Task: estimate the WC result for Co$_2$CrGaO$_6$ (space group #146) (biaxially strained by -1.6% in the (0001) plane).
Answer: maximum site-projected spin moment 2.425 μB

Task: estimate the DFT-HSE06 result for MnVCl$_4$I$_2$ (space group #12).
Answer: maximum site-projected spin moment 4.315 μB

Q: What does TASK give for AgMnO$_2$ (space group #2)?
A: The maximum site-projected spin moment is 3.809 μB.

Q: What does vdW-DF-cx give for WCo$_4$Al (space group #216) (remark: doubtful)?
A: The maximum site-projected spin moment is 0.271 μB.

Task: estimate the MS0 result for Mg$_2$MnIBr$_5$ (space group #8) (AFM, alternating (001) planes).
Answer: maximum site-projected spin moment 4.528 μB

Task: estimate the DFT-HSE06 result for RaIrPtO$_6$ (space group #163) (remark: doubtful: the run may have ended in a false, metastable or unconverged electronic or spin state).
Answer: maximum site-projected spin moment 0.720 μB

Q: What does DFT-HSE06 give for Cs2BaIrO4 (space group I-4m2) (remark: not the ground state)?
A: The maximum site-projected spin moment is 1.740 μB.

Q: What does DFT-HSE06 give for Cs$_2$LiCrH$_6$ (space group #164) (AFM, alternating (10-10) planes)?
A: The maximum site-projected spin moment is 2.120 μB.

Task: estimate the LDA (VWN) result for HoMn$_2$ (space group #227) (remark: doubtful).
Answer: maximum site-projected spin moment 3.745 μB

Task: estimate the DFT-r2SCAN result for Ni$_2$CoGaO$_6$ (space group #146) (+3% biaxial (0001) strain at constant perpendicular cell length).
Answer: maximum site-projected spin moment 1.487 μB, energy relative to the unstrained structure 26.45 meV atom⁻¹ and mean in-plane normal stress in the tension-positive convention 15.00 GPa

Task: estimate the rVV10 result for C$_4$H$_{12}$Br$_2$CuN$_{20}$ (space group #104) (remark: doubtful: two programs disagree under rVV10).
Answer: maximum site-projected spin moment 0.631 μB

Q: What does DFT-PBEsol give for cubic PbVO$_3$ (space group #221) (remark: doubtful)?
A: The maximum site-projected spin moment is 0.347 μB.

Task: estimate the DFT-HSE06 result for LaIrCoO$_6$ (space group #149) (P = 4 GPa).
Answer: maximum site-projected spin moment 1.528 μB

Task: estimate the LDA+U result for CsK$_2$Cr$_3$Te$_6$ (space group #12) (FM spin arrangement).
Answer: maximum site-projected spin moment 3.387 μB

Task: estimate the DFT-HSE06 result for tetragonal perovskite potassium trifluoromanganate (space group #140) (under uniaxial strain of +3% in the [001] direction) (remark: not the ground state).
Answer: maximum site-projected spin moment 4.653 μB
As measured, unstrained KMnF3 (Pnma) has an ordered moment of 4.8 μB (for Mn, 10 K, neutron powder diffraction).

Q: What does LDA+U give for uranium nitride chloride (UNCl) (space group #129) (+3% strain along [001], no Poisson relaxation)?
A: The maximum site-projected spin moment is 1.996 μB.

Task: estimate the r2SCAN+rVV10 result for chromium selenide bromide (CrSeBr) (space group #12) (two-up, one-down spin sequence).
Answer: maximum site-projected spin moment 2.870 μB and total energy with respect to the solution started from parallel spins 64.83 meV per Cr atom

Task: estimate the DFT-PBEsol result for Pb$_2$CoTeO$_6$ (space group #148) (under uniaxial strain of +2.4% in the [0001] direction).
Answer: maximum site-projected spin moment 2.537 μB, energy relative to the unstrained structure 3.636 meV atom⁻¹ and axial stress under uniaxial loading (tensile positive) 4.001 GPa
Measurements on Pb2CoTeO6 (P21/c) find an ordered moment of 2.43 μB (for Co, at 5 K, by neutron diffraction, on a powder).

Q: What does DFT-PBEsol give for V$_3$GaO$_8$ (space group #8) (FM spin arrangement)?
A: The maximum site-projected spin moment is 0.916 μB.

Task: estimate the DFT-HSE06 result for CrSCl (space group P3m1) (at 6 GPa).
Answer: maximum site-projected spin moment 2.795 μB

Q: What does DFT-PBEsol give for TaMnCo$_2$ (space group #123) (parallel magnetic moments)?
A: The maximum site-projected spin moment is 1.886 μB, the DOS near E$_F$ (about ±0.4 eV) is 1.086 states/eV per atom and the DOS spin polarization near E$_F$ is -11.19 %.

Task: estimate the HSE12s result for Fe3IrN (space group Pm-3m).
Answer: maximum site-projected spin moment 3.320 μB

Task: estimate the DFT-r2SCAN result for MnV$_5$B$_8$ (space group #5) (-1.5% biaxial (100) strain at constant perpendicular cell length) (remark: doubtful).
Answer: maximum site-projected spin moment 2.126 μB

Q: What does r2SCAN+rVV10 give for O (space group P42/mnm)?
A: The maximum site-projected spin moment is 0.831 μB.